Calculated properties

Measurements on undoped Na2GeSe3 (P21/c) find a band gap of 2.6 eV (absorption edge in optical transmission). At the HSE level, a S_Se center (site 2 of 3) in Na2GeSe3 (P2_1/c) (1 in every 12 substituted) shows a calculated largest gap near EF of 2.731 eV and a calculated occupied-unoccupied gap of 2.731 eV.